DFT results

## monoclinic wolframite ScNbO4, +3% biaxial strain in (001), no Poisson relaxation
DFT-HSE06 results
calculated minimum direct energy gap: 4.974 eV
experiment: unstrained ScNbO4 (monoclinic wolframite-type, P2/c): band gap 4.8 eV (powder, UV-vis diffuse reflectance)

## BeCd3S4 [P-43m], +1% biaxial strain in (001), no Poisson relaxation
DFT-HSE06 results
calculated minimum direct energy gap: 2.703 eV

## ilmenite-type MgTiO3, (11-20) biaxial strain, ε = +1%
HISS results
calculated minimum direct energy gap: 6.068 eV
experiment: unstrained MgTiO3 (geikielite, R-3): band gap 3.7 eV

## Li2KI3 [P-4m2], at 4 gigapascals
DD-RSH-CAM+SOC results
calculated minimum direct energy gap: 6.189 eV

## Mg2SiGeO6 [C2/m]
DFT-HSE06 results
calculated minimum direct energy gap: 5.651 eV

## NaBO2 [Cmc2_1], uniaxial strain ∥ [010]: +3%, transverse dimensions constant
DFT-r2SCAN results
calculated minimum direct energy gap: 4.766 eV

## stannite Cu2ZnSnS4, uniaxial strain ε = -1.5% along [100]
r²SCAN0 results
calculated minimum direct energy gap: 2.012 eV

## wurtzite MgSe [P63mc]
TASK results
calculated minimum direct energy gap: 5.149 eV
experiment: MgSe (zincblende, F-43m): band gap 4.0 eV